Compound; Symmetry; System; observed; Functional; Remark; Calculated bandgap [eV]
WHfVO6; P312; -; -; HSE06; "not the ground state; doubtful"; 0.61
HfTaVC2; C2; -; -; MS-B86bl; -; 0.00
Mn2InGe; P4/mmm; -; -; WC; -; 0.00
Sc5GaN6; Pmmm; -; -; DD-RSH-CAM; -; 1.53
Ir2ZnAl; P4/mmm; -; -; HISS+SOC; -; 0.00
SrSc3Zn2; P4/mmm; -; -; PBEsol; -; 0.00
K2BrClF2; I4mm; -; -; HSE06; -; 3.83
Sr2MgBi2; Cmc21; -; -; HISS+SOC; -; 0.66
HfZr3O8; I-42m; -; -; r²SCAN; -; 4.69
In4AlPBi4; I-4m2; -; -; r2SCAN+SOC; -; 0.00
selenium(IV) oxide (SeO2); P212121; -; -; HSE06; -; 4.73
Mg2La2CuAgP4; Cm; -; -; HSE06; -; 1.10
Ta2RuAl; Immm; -; -; MS2; -; 0.00
ordered Sc0.5Al0.5N; Pmc21; -; -; HSE06; -; 2.91
cubic antiperovskite Ca3GeO; -; [001] axis strained uniaxially by +0.75%; unstrained Ca3GeO (Imma): band gap = 0.8 eV (powder, diffuse reflectance); HSE06; -; 0.47
Ta4CN3; P2/m; -; -; HSE06; -; 0.00
Rb2ThAu2S4; C2/m; -; -; HSE06; -; 1.77
ordered ZnS0.75Se0.25; P-4m2; pressure: 4 GPa; -; DD-r2SCANH+SOC; -; 3.68
Pt3Rh; Pm-3m; with the lattice vectors of Mn3Rh; -; LDA+SOC; -; 0.00
molybdenum diphosphide (MoP2); Cmc21; biaxially strained by +2% in the (100) plane, cell otherwise fixed; unstrained MoP2 (orthorhombic Cmc21): band gap = 0 eV (metallic, no gap); PBEsol; -; 0.00
ordered MgS0.2Te0.8; R3m; -; -; HSE06; -; 2.72
ScCoFeGe2; I-4m2; (001)-plane biaxial strain: -0.75%; -; HSE06; -; 0.00
LiTiNO; P-6m2; -; -; WC; -; 0.63
aluminum monotelluride (AlTe); Fm-3m; [001] axis strained uniaxially by +1.5%; -; HSE06; -; 0.00